B2 ruthenium aluminide [Pm-3m] (uniaxial [111] strain of +2%) was studied in DFT (PBEsol), where its electronic density of states near the Fermi level (within about 0.2 eV) equals 0.797 states/eV per atom, its Fermi velocity averaged over the Fermi surface equals 5.536 10⁵ m/s, its E_strained − E_unstrained equals 5.181 meV atom⁻¹ and its uniaxial stress σ (positive in tension) equals 6.143 GPa.
SnSiO4 [P2] was studied in DFT (PBE) (remark: doubtful), where its hole effective mass mh* harmonically averaged over directions equals 5.439 mₑ.
Within DFT (PBE), Hf2NbTi2C5 [R3m] ((0001)-plane biaxial strain: +0.75%) is found to have a cell volume per atom of 11.5 Å³ per atom.
Within DFT (PBEsol), RuNi2Cd [Fm-3m] is found to have a lattice constant a of 5.967 Å, a density of 10.34 g cm⁻³ and an average nearest-neighbor distance of 2.584 Å.
YZrFe4 [F-43m] was studied in DFT (PBEsol), where its electronic density of states near the Fermi level (within about 0.2 eV) equals 0.746 states/eV per atom, its spin polarization near the Fermi level equals 15.67 % and its maximum site-projected spin moment equals 1.792 Bohr magnetons.
Within DFT (r2SCAN), Ag4CuInSn2 [Pm] ((010)-plane biaxial strain: -2%) is found to have an electronic density of states near the Fermi level (within about 0.2 eV) of 0.290 states/eV per atom and a mean in-plane stress σ∥ (positive = tensile) of -1.719 GPa.
Within DFT (PBEsol), AgSnF6 [P-1] ((001)-plane biaxial strain: -1.5%) is found to have a computed bandgap of 0.00 eV.
Within SevenNet-0+D3(BJ) (machine-learned potential), InGaTe2 [R3m] is found to have a ΔEf of -0.28 eV atom⁻¹.
Within vdW-DF2, tetragonal titanium dihydride ((001)-plane biaxial strain: +1.6%) is found to have a lowest q = 0 optical phonon frequency ν_opt (minus sign if imaginary) of 947.3 1/cm.
BaPbHf2S6 [P4/mmm] was studied in DFT (PBEsol) (remark: doubtful), where its hole effective mass mh* harmonically averaged over directions equals 0.634 mₑ.
A sheet of WMoS4 was studied in HSE06@PBE, where its computed direct gap Eg,dir equals 2.374 eV.
Within DFT (PBEsol), A15 Ta3Au [Pm-3n] ((110)-plane biaxial strain: -3%) is found to have a density of 18.21 g cm⁻³, an average nearest-neighbor distance of 2.625 Å, a shortest Au–neighbor distance in the first coordination shell of 2.830 Å, a longest center-to-vertex distance in the Au coordination polyhedron of 2.929 Å and a strain perpendicular to the (110) plane of 3.405 %.
Within DFT (PBE), RuIr3O8 [R-3] ((0001)-plane biaxial strain: -1.6%) (remark: doubtful) is found to have an electronic density of states near the Fermi level (within about 0.4 eV) of 0.590 states/eV per atom.
Hf2NSe [Pmm2] was studied in DFT (LDA), where its electronic density of states near the Fermi level (within about 0.2 eV) equals 0.473 states/eV per atom and its Fermi velocity averaged over the Fermi surface equals 3.777 10⁵ m/s.
Within DFT (PBEsol), sphalerite-type cadmium telluride is found to have an isotropic shear modulus μ (Hill approximation) of 14.03 GPa, an E_Hill of 37.83 GPa, a c11 of 52.74 GPa, a c12 of 35.77 GPa and a c44 of 19.66 GPa. Experiment gives CdTe (F-43m) a shear modulus of 14.2 GPa, a Young's modulus of 37 GPa (zincblende), a C11 of 53.3 GPa (zinc blende), a C12 of 36.8 GPa (cubic, single crystal) and a C44 of 20.95 GPa (zincblende).
Within DFT (LDA), iron palladium [Pm-3m] (pressure: 1.5 GPa) (remark: not the ground state) is found to have a cell volume per atom of 12.9 Å³ per atom.
Within DFT (PBE), Sc2InAlN4 [Pmmm] ((001)-plane biaxial strain: -0.75%) is found to have a computed direct gap Eg,dir of 0.868 eV.
spinel silicon nitride was studied in PBE+D3 (remark: doubtful: it includes the strain energy of another functional's geometry), where its ΔEf equals -1.20 eV atom⁻¹. Experimentally, Si3N4 (Fd-3m) has a formation enthalpy of -776 kJ/mol (powder, oxide melt drop solution calorimetry).
Within MACE-MPA-0 (machine-learned potential), Zn3SeTe2 [C222] is found to have a cell volume per atom of 27.7 Å³ per atom.
LaAl2BO6 [R32] was studied in SevenNet-l3i5 (machine-learned potential), where its cell volume per atom equals 10.0 Å³ per atom.
Within DFT (PBEsol), paraelectric lithium tantalate is found to have a computed bandgap of 3.28 eV. When LiTaO3 (R3c) is measured, the optical gap is 4.64 eV (single crystal, optical absorption).
Within DFT (LDA), Cs2FeCdC6N6 [Fm-3m] is found to have a cell volume per atom of 18.3 Å³ per atom.
Within MACE-MPA-0 (machine-learned potential), Ni3AuAg2 [P-3m1] is found to have a cell volume per atom of 14.5 Å³ per atom.
Within DFT (LDA), rutile zinc difluoride (ε_biax = +2.4% in the (001) plane, all other strains zero) (remark: doubtful) is found to have a hole effective mass mh* harmonically averaged over directions of 1.660 mₑ.